Compound	Symmetry	Functional	K0 [GPa]	lab value
yttria	P4̄m2	DFT-r2SCAN	118	Y2O3 (Ia-3): bulk modulus = 148.9 GPa (polycrystal, 99.7% dense, ultrasonic)
MgScB4	Pmmm	SevenNet-0 (machine-learned potential)	137	-
Janus SnSSe	-	PBE+D3(BJ)	36	-
CSiO₄	F4̄3m	DFT-r2SCAN	192	-